Calculated properties

## ReWB4 in Pmma
r²SCAN results
calculated band gap: 0.0 eV

## RbNbO3 (rubidium niobate) in P4mm
DD-r2SCANH with spin-orbit coupling results
calculated band gap: 4.2 eV

## Sn2K2O3 in I2_13
evGW0 results
calculated band gap: 2.8 eV

## Li5US5 in C2/m
HSE06 results
calculated band gap: 2.6 eV

## rhombohedral boron monosulfide
HSE06+D3 results
calculated band gap: 2.8 eV
observed: band gap 3.1 eV (rhombohedral layered r-BS, powder, 300 K, UV-visible absorption spectroscopy)

## IrAlMgS4 in Imma
r²SCAN results
calculated band gap: 0.5 eV

## Ni3S2 (nickel subsulphide) in R32, spin polarization neglected
r²SCAN results
calculated band gap: 0.0 eV
observed: Ni3S2 (R32): band gap 0 eV (a metal, no gap)

## SrYBi3Nb2O11Te in P21
r2SCANh results
calculated band gap: 1.2 eV

## GeSiAs in R-3m
r2SCAN+D4 results
calculated band gap: 0.2 eV

## brucite Mg(OH)2 in P-3m1
HSE06 results
calculated band gap: 6.5 eV

## LiNbWO6 in R3
HSE06 results
calculated band gap: 4.5 eV

## In2Se3 (indium sesquiselenide) in Cm
HSE06 results
calculated band gap: 1.2 eV
observed: In2Se3 (α): band gap 1.2 eV

## CuGe3Si in P-3m1
SCAN results
calculated band gap: 0.0 eV

## AgNO3 (lunar caustic) in R3c
r2SCAN+rVV10 results
calculated band gap: 2.2 eV

## CsSbH in C2/m
HSE06 results
calculated band gap: 1.2 eV

## Bi2InCs3 in Ibam
G0W0 with spin-orbit coupling results
calculated band gap: 0.6 eV

## BaCu2S4 in P42/mnm
HSE06 results
calculated band gap: 0.7 eV

## Nb3TiO6 in P6_322
HSE06 results
calculated band gap: 1.4 eV

## SrAl2O4 (strontium monoaluminate) in C2
HSE06 results
calculated band gap: 6.0 eV
observed: SrAl2O4 (P21): optical gap 6.5 eV (onset of fundamental absorption in VUV spectra)

## Al4InTl4CsGe5O20 in P-4
HSE06 results
calculated band gap: 4.8 eV

## HfNbONS2 in P21
r2SCAN+rVV10 results
calculated band gap: 1.9 eV

## Hf4AlN5 in P3m1
r²SCAN results
calculated band gap: 0.0 eV

## Be4PtRe in F-43m
r²SCAN results
calculated band gap: 0.0 eV

## Zr2Nb2In in P4/nmm
r²SCAN results
calculated band gap: 0.0 eV

## SeO2 in P42/mbc
HSE06+D3 results
calculated band gap: 5.2 eV

## Sn2Li2Te3 in R-3m
HSE06 results
calculated band gap: 1.0 eV

## Zr2B2N in R-3m
PBEsol results
calculated band gap: 0.0 eV

## TlInSe2 in R-3m
r²SCAN results
calculated band gap: 0.3 eV
observed: TlInSe2 (I4/mcm): band gap 1.12 eV (thermal gap from electrical transport)

## PF3 (phosphorus(III) fluoride) in Cm
HSE06+D3 results
calculated band gap: 7.3 eV

## Ti2HfC3 in P-3m1
r²SCAN results
calculated band gap: 0.0 eV

## LiGe3N4 in Pca2_1
HSE06 results
calculated band gap: 3.6 eV

## Li2O (dilithium oxide) in I4_1/amd
DD-r2SCANH results
calculated band gap: 6.3 eV
observed: Li2O (Fm-3m): optical gap 6.6 eV (optical absorption)